Simulation summary

| formula | symmetry | method | remark | mean atomic volume [Å^3/atom] | lab value |
|---|---|---|---|---|---|
| theta-Al2O3 | - | SevenNet-0 (machine-learned potential) | - | 9.6 | volume 9.37 Å³/atom (diffraction) |
| Bi2Te2Se | R-3m, No. 166 | DFT-LDA | - | 30.8 | - |
| ordered Al0.75Ga0.25N | Pm, No. 6 | PET-OMAD-S (machine-learned potential) | - | 10.7 | - |
| ZrTiGe2Si2 | F222, No. 22 | revTPSS | - | 15.9 | - |
| Ca2N | R-3m, No. 166 | PET-OMAD-S (machine-learned potential) | - | 24.8 | volume 24.02 Å³/atom (298 K, diffraction) |
| ordered Sn0.125Si0.875C | F-43m, No. 216 | GGA-PBE | - | 11.1 | - |
| tetragonal LaNbO4 | - | PET-MAD-S 1.6 (machine-learned potential) | doubtful: this method may have relaxed the cell to another structure than the given one | 13.8 | LaNbO4 (C2/c): volume 13.95 Å³/atom (diffraction) |
| ferroelectric LiTaO3 | R3c | SevenNet-l3i5+D3(BJ) (machine-learned potential) | - | 10.6 | volume 10.56 Å³/atom (diffraction) |